First-principles data

compound & space group & system & theory & remark & result & experimental value \\
\hline
MgCdSn2Sb4 & No. 82 & - & r²SCAN & - & ρ_calc 5.126 g cm⁻³; mean NN distance 2.826 Å; a-axis lattice constant 6.565 Å; unit-cell parameter c 38.84 Å; ⟨d⟩ from the Cd site to its 4 NNs 2.828 Å & - \\
NaBiSTe & No. 160 & - & PBEsol & - & elastic stiffness c33 45.33 GPa; elastic stiffness c44 18.78 GPa; Hill-averaged Poisson ratio 0.261; isotropic aggregate V_P 3.227 km s⁻¹; polycrystalline shear wave velocity 1.835 km s⁻¹; elastic Debye temperature θ_D 201.0 K & - \\
Sr3Bi2Se6 & No. 166 & - & HSEsol & - & calculated smallest valence-to-conduction band gap at the same k-point 1.249 eV & - \\
MgPd5Cd2 & No. 139 & - & r²SCAN+rVV10 & - & volume per atom 15.8 A^3/atom & - \\
Sc4GaN5 & No. 119 & - & vdW-DF-C09 & doubtful: it includes the strain energy of another functional's geometry & formation energy per atom -1.75 eV per atom & - \\
Sn3HfSSe7 & No. 8 & uniaxially strained by +1% along [010], zero transverse strain & HSE06 & - & calculated smallest valence-to-conduction band gap at the same k-point 0.999 eV & - \\
AlInBi4Se8 & No. 10 & -1% uniaxial strain parallel to [100] & CHGNet 0.3.0 (machine-learned potential) & - & volume per atom 27.2 A^3/atom & - \\
Pd4CuAg & No. 12 & - & PBEsol & - & volume per atom 14.5 A^3/atom & - \\
CaZnSi & No. 194 & (0001)-plane biaxial strain: -2.25% & HSE06 & - & calculated band gap 0.00 eV & - \\
Sc3FeIn & No. 221 & - & r²SCAN & - & volume per atom 22.1 A^3/atom & - \\
AlB2-type TaB2 & P6/mmm & - & TPSS & - & DOS near E_F (about ±0.2 eV) 0.339 states/eV per atom; average Fermi velocity 8.713 10⁵ m/s & - \\
Hf2ZrSeTe5 & No. 156 & - & MACE-MPA-0 (machine-learned potential) & doubtful: it includes the strain energy of another functional's geometry & formation energy per atom -0.94 eV per atom & - \\
PdTeBr & No. 12 & - & TASK & doubtful & hole eff. mass (directional harmonic avg.) 1.156 m_e & - \\
hexagonal zinc selenide & - & -2.25% uniaxial strain parallel to [1-100] & PET-MAD-S 1.6+D3(BJ) (machine-learned potential) & - & volume per atom 22.2 A^3/atom & unstrained ZnSe (P63mc): volume 22.39 Å³/atom (diffraction) \\
Sc5Bi4Te & No. 71 & - & r²SCAN & - & volume per atom 26.9 A^3/atom & - \\
Cs2S5 & C2/m & - & PBEsol & - & K_0 20 GPa & - \\
gamma′-Ni3Al & Pm-3m & +1.6% uniaxial strain along [111] & PBEsol & - & magnetic moment 0.17 μB per atom & unstrained Ni3Al (L12, Pm-3m): saturation moment per atom 0.0575 μB \\
Mo2S2SeTe & - & 2D slab, under an in-plane biaxial strain of +1.6% & PBEsol & doubtful & electron affinity χ 4.42 eV & - \\
CdHg3MgTe5 & No. 160 & - & r²SCAN & doubtful: the gap is so narrow that the bands may be crossed or inverted & calculated band gap 0.12 eV & - \\
UAuSb2 & No. 129 & - & PBEsol & - & DOS near E_F (about ±0.4 eV) 1.649 states/eV per atom; maximum site-projected spin moment 2.125 μ_B & - \\
Cu2Ni3Sn2 & C2/m & -0.75% biaxial strain in the (001) plane & r²SCAN & - & a-axis lattice constant 11.30 Å; length of lattice vector b 3.996 Å; unit-cell parameter c 4.925 Å; ρ_calc 8.235 g cm⁻³; mean NN distance 2.443 Å; minimum distance from Sn to its nearest neighbors 2.499 Å & - \\
K2CuC2O6 & Fdd2 & at 6 GPa & HISS & doubtful: the result may have an error that comes from the set-up or the analysis & hole eff. mass (directional harmonic avg.) 3.837 m_e & - \\
KBa2O6Cl & R-3m & - & HSE06 & - & ρ_calc 5.283 g cm⁻³; mean NN distance 1.997 Å; a-axis lattice constant 8.241 Å; ⟨d⟩ from the Cl site to its 6 NNs 1.662 Å & - \\
Cs2GeClBr3 & No. 71 & (001)-plane biaxial strain: -2% & PET-OMAD-S (machine-learned potential) & - & strain-induced change in total energy 4.510 meV per atom; avg. in-plane stress (+ = tension) -1.057 GPa & - \\